DFT (PBE) predicts that InAs (Pa-3) has a cell volume per atom of 26.8 A^3/atom. In the lab, InAs (F-43m) shows a volume of 27.79 Å³/atom (diffraction). PET-MAD-S 1.6 (machine-learned potential) predicts that Zr₄AlN₃ (P6₃/mmc) has a cell volume per atom of 14.3 A^3/atom. PET-OMat-S (machine-learned potential) gives Ga₄Al₂PAs₅ (Cm) a cell volume per atom of 23.2 A^3/atom. DFT (PBE) gives Pb₂P₂S₇ (C2) (remark: doubtful: it relaxed to a cell whose proportions differ from the given one's by over 8%) a cell volume per atom of 27.4 A^3/atom. DFT (PBE) gives Ga3Al3NP5 (Cm) (+2% uniaxial strain along [010]) a cell volume per atom of 19.3 A^3/atom. DFT (PBEsol) gives PbZnSSe (P3m1) a cell volume per atom of 26.9 A^3/atom. DFT (PBE) predicts that CuHgSBr (Pmma) (+3% biaxial strain in the (100) plane) has a cell volume per atom of 25.7 A^3/atom. Experiment gives unstrained CuHgSBr (Pmma) a volume of 23.77 Å³/atom (diffraction). DFT (PBEsol) gives Na₂AuSn (F-43m) a cell volume per atom of 21.0 A^3/atom. DFT (PBE) gives Zn2SSe (R3m) a cell volume per atom of 21.7 A^3/atom. DFT (PBEsol) predicts that Cu4SnSiO8 (I-4) has a cell volume per atom of 12.1 A^3/atom. AM05 predicts that Sn₂Sc₂Se₅ (Cm) has a cell volume per atom of 25.4 A^3/atom. DFT (PBEsol) gives Ag₆InSi (P4/mmm) (biaxial ε∥ = +0.5%, (001) plane) a cell volume per atom of 17.0 A^3/atom. PET-MAD-S 1.6 (machine-learned potential) gives ordered Ta₀.₅Nb₀.₅N (P-6m2) (biaxial ε∥ = -1.5%, (0001) plane) a cell volume per atom of 10.4 A^3/atom. DFT (PBEsol) gives ordered PtNiGe₀.₅Si₁.₅ (Pm) (-2% uniaxial deformation along [100]) a cell volume per atom of 13.5 A^3/atom. DFT (PBEsol) predicts that Li₂YTe₂F (Cmmm) has a cell volume per atom of 26.1 A^3/atom. DFT (PBE) gives MgZn2S3 (P3m1) a cell volume per atom of 21.2 A^3/atom.